First-principles data

* monoclinic C₂As₂F₁₂N₂Te₄ (space group P2₁/c), at a pressure of 3 GPa: PET-MAD-S 1.6+D3(BJ) (machine-learned potential) cell volume per atom 16.2 A^3/atom
* monoclinic Pb₂ZnNSb (space group P2₁/m): SevenNet-0 (machine-learned potential) cell volume per atom 26.3 A^3/atom
* rhombohedral PtAgF₆ (space group R-3), initial space group R-3: PBEsol cell volume per atom 13.8 A^3/atom
* Sc3Co4Zn (space group R-3m): r²SCAN cell volume per atom 13.9 A^3/atom
* orthorhombic Cu₅Fe (space group Cmmm): PET-OMat-S (machine-learned potential) cell volume per atom 11.9 A^3/atom
* orthorhombic SnGeO₃ (space group Cmcm): PBEsol cell volume per atom 12.6 A^3/atom
* Pd12AuSn3 (space group P4/mmm): PBEsol cell volume per atom 15.6 A^3/atom
* tetragonal NpIr₂Si₂ (space group P4/nmm), +2.25% strain applied along the [001] axis: HSE06 (remark: not the ground state) cell volume per atom 16.9 A^3/atom
* triclinic C₄H₆N₄O₃Se₂ (space group P-1): r2SCAN+D3(BJ) cell volume per atom 11.1 A^3/atom
* NbP2 (space group C2/m), +1% biaxial strain in the (001) plane: PBEsol cell volume per atom 15.8 A^3/atom
* tetragonal Cu₄UO₅ (space group I4/m): PBEsol cell volume per atom 11.5 A^3/atom
* tetragonal Ca₂TaPt₄Si₃ (space group P-4m2): r²SCAN cell volume per atom 18.0 A^3/atom
* trigonal W₄IrRhAl₆ (space group P-3m1): PBEsol cell volume per atom 14.3 A^3/atom
* Zn2Pb2GeO8 (space group C2/m): r²SCAN cell volume per atom 13.1 A^3/atom
* tetragonal LaSc₃Co₄Ge₂Si₂ (space group I4mm): r2SCAN+SOC cell volume per atom 17.0 A^3/atom
* hexagonal ordered Hf₂Te₀.₅S₀.₅ (space group P-6m2), P-6m2-type order, 50% pairs of dissimilar atoms: r²SCAN cell volume per atom 21.5 A^3/atom
* tetragonal RhPd (space group I4₁/amd): r²SCAN cell volume per atom 14.3 A^3/atom
* trigonal CoAuCuBi₃ (space group P-3m1), at a pressure of 1.5 GPa: PBEsol cell volume per atom 21.0 A^3/atom
* In5C3N (space group P63mc): r²SCAN cell volume per atom 16.8 A^3/atom
* A15 V₃Ge, +1.5% strain applied along the [110] axis: rSCAN cell volume per atom 13.3 A^3/atom [experiment: unstrained V3Ge (Pm-3n): volume = 13.69 Å³/atom (diffraction)]
* orthorhombic CsPbBr3 (space group Pnma): MACE-MPA-0 (machine-learned potential) cell volume per atom 40.8 A^3/atom [experiment: volume = 39.83 Å³/atom (diffraction)]
* L12 Pd3Sn (space group Pm-3m), +3% biaxial strain in the (111) plane: rSCAN cell volume per atom 16.6 A^3/atom [experiment: unstrained Pd3Sn (Pm-3m): volume = 15.71 Å³/atom (diffraction)]
* MnCu2 (space group Cmcm): MACE-MPA-0 (machine-learned potential) cell volume per atom 12.8 A^3/atom
* orthorhombic La₂Pt₃Pd₄ (space group Fmmm): MACE-MPA-0 (machine-learned potential) cell volume per atom 19.5 A^3/atom